| Crystal | Space group | System | experimental value | Functional | Remark | Result |
|---|---|---|---|---|---|---|
| Ag1 Li2 P1 S1 Se3 | Cm | - | - | GGA-PBEsol | - | calculated band-gap energy 1.42 eV |
| Mg1 O2 Zn1 | P4/mmm | +1.5% [110] uniaxial strain | Mg0.5Zn0.5O (alloy): band gap = 4.5 eV (film) | DFT-LDA | - | calculated band-gap energy 1.72 eV |
| Mn3 Nb2 Ti1 | P4/mmm | +1% [100] uniaxial strain | - | rVV10+SOC | - | total magnetic moment per atom 0.04 μB/atom |
| iridium monoboride | P6$_3$/mmc | - | - | WC | - | density of electronic states g(E) within roughly 0.2 eV on either side of the Fermi level 0.146 states/eV per atom |
| Bi1 Ti1 Zn1 | I4/mmm | - | - | GGA-PBEsol | - | bulk modulus B 75 GPa |
| Cl6 K1 Mg1 P1 | P312 | +2.4% (10$\bar{1}$0) biaxial strain | - | HSE06 hybrid DFT | - | calculated band-gap energy 4.11 eV |
| Au4 Bi2 Ge1 S1 | I4/mmm | - | - | r²SCAN+D3(BJ)-ATM | - | density of electronic states g(E) within roughly 0.2 eV on either side of the Fermi level 0.366 states/eV per atom |
| Hf1 N6 Nb3 V2 | P3m1 | - | - | BEEF-vdW | - | calculated band-gap energy 0.00 eV |
| carborundum | P4$_2$/mnm | -3% [100] uniaxial strain | unstrained SiC (6H, P63mc): thermal conductivity = 4.9 W/(cm K) (300 K), thermal conductivity = 4.9 W/(cm K) (in the basal plane, 298 K), thermal conductivity = 273 W/(m K) (single crystal, along c, 300 K, semi-insulating) | GGA-PBEsol | - | lowest Γ-point phonon frequency excluding acoustic modes (imaginary reported as negative) 137.5 cm^-1; orientation-averaged phonon thermal conductivity at 300 K 408.1 W m-1 K-1; lattice thermal conductivity κ$_⊥$ (normal to c) at 300 K 350.1 W m-1 K-1; c-axis phonon thermal conductivity κ$_{ph}$ at T = 300 K 523.9 W m-1 K-1; isotopically pure lattice thermal conductivity κ$_{pure}$ at 300 K, averaged over x, y and z 447.6 W m-1 K-1 |
| indium orthovanadate-V | - | -1.5% (100) biaxial strain | unstrained InVO4 (Cmcm): volume = 13.53 Å³/atom (diffraction) | r²SCAN+SOC | - | average volume per atom 10.8 A^3/atom |
| Pd3 Sc1 Zn2 | P4/mmm | - | - | PET-OMAD-S (machine-learned potential) | - | ΔH$_f$ -0.69 eV per atom |
| aluminium nitride | P4$_2$/mnm | -2% (110) biaxial strain | AlN (F-43m): smallest direct gap = 5.93 eV (film, spectroscopic ellipsometry) | HSE06 hybrid DFT | - | calculated direct gap E$_g$,dir 5.468 eV |
| MnPd2O6 | P-31m | - | - | rVV10 | - | C$_{33}$ 50.64 GPa; C$_{44}$ 15.52 GPa; highest spin magnetic moment among all atomic sites 2.538 μB; polycrystalline Poisson's ratio ν (Hill average) 0.250 |
| Ga2 Se2 Te1 | I4$_1$md | -1% [001] uniaxial strain | unstrained Ga2 Se2 Te1 (I41md): volume = 28.26 Å³/atom (diffraction) | r2SCAN meta-GGA | - | average volume per atom 29.0 A^3/atom |
| As2 Be3 P1 Rb1 Zn1 | Pmm2 | - | - | HSE06 hybrid DFT | - | ΔH$_f$ -0.34 eV per atom |
| O1 Ti1 Zr3 | Pm$\bar{3}$m | - | - | r2SCAN meta-GGA | - | average volume per atom 17.9 A^3/atom |
| Ag1 In1 Pt2 | P4/mmm | - | - | PET-OMat-S (machine-learned potential) | - | ΔH$_f$ -0.31 eV per atom |
| As1 Bi1 Se1 | C2/m | pressure: 1 GPa | - | DFT-LDA | - | lowest Γ-point phonon frequency excluding acoustic modes (imaginary reported as negative) -46.21 cm^-1 |
| In1 S1 Sb3 Se5 | Cm | - | - | optB88-vdW | doubtful | direction-averaged hole mass m$_h$ (harmonic mean) 0.406 mₑ |
| L12 TiIr3 | Pm-3m | -1% biaxial strain in the (111) plane | - | MACE-MPA-0 (machine-learned potential) | - | ΔE vs. the undeformed cell 6.256 meV/atom; average of the two in-plane principal stresses (tension taken as positive) -7.043 GPa |
| Mg1 Ni2 Si2 | I4/mmm | - | - | GGA-PBEsol | - | lowest Γ-point phonon frequency excluding acoustic modes (imaginary reported as negative) 152.2 cm^-1; ρ$_{ph}$(300 K) in the ab plane 16.12 μΩ-cm; phonon-limited electrical resistivity ρ$_c$ at 300 K 14.74 μΩ-cm; λ$_{ep}$ 0.415; mean free path of electrons at 300 K 7.112 nm |
| B2 Mg1 Ru2 | P4/mbm | - | - | r2SCAN meta-GGA | - | density of electronic states g(E) within roughly 0.2 eV on either side of the Fermi level 0.378 states/eV per atom |
| Ge3 Hf3 N8 | R$\bar{3}$m | - | - | TM | - | calculated band-gap energy 0.00 eV |
| YZrSnC | P-3m1 | - | - | PET-OMat-S (machine-learned potential) | - | G$_H$ 57.53 GPa; Young's modulus (Voigt–Reuss–Hill average) 143.1 GPa; C$_{11}$ 170.7 GPa; C$_{12}$ 55.76 GPa; C$_{13}$ 53.10 GPa; C$_{33}$ 171.9 GPa |
| Co1 Hf1 Ru1 Si1 | F$\bar{4}$3m | - | - | HSEsol | without LO-TO splitting | top zone-centre optical mode 255 cm^-1 |
| Au1 Hf1 Zr2 | P4/mmm | - | - | BLYP | - | average volume per atom 22.3 A^3/atom |
| yttrium digermanate | C2/m | - | Y2Ge2O7 (P43212): volume = 13.01 Å³/atom (295 K, diffraction) | GGA-PBEsol | - | average volume per atom 14.0 A^3/atom |
| CaMgAg | I4mm | - | - | SCAN | - | Fermi velocity averaged over the Fermi surface 6.006 10⁵ m/s |
| ScMn2Si2 | I4/mmm | - | - | LDA+U | - | calculated band-gap energy 0.00 eV |
| Mg4TaNbN6 | Cm | at 2.5 GPa | - | GGA-PBEsol | - | average volume per atom 12.0 A^3/atom |
| Au2 Ir2 Ni1 | R$\bar{3}$m | cell parameters taken from Ir$_2$Cu$_2$Ni | - | GGA-PBEsol | without LO-TO splitting | top zone-centre optical mode 356 cm^-1 |
| Ir3Si | I4/mcm | - | - | GGA-PBEsol | - | density of electronic states g(E) within roughly 0.2 eV on either side of the Fermi level 0.556 states/eV per atom; G$_H$ 126.9 GPa; Young's modulus (Voigt–Reuss–Hill average) 338.1 GPa; C$_{11}$ 511.1 GPa; C$_{12}$ 231.0 GPa; C$_{13}$ 244.9 GPa |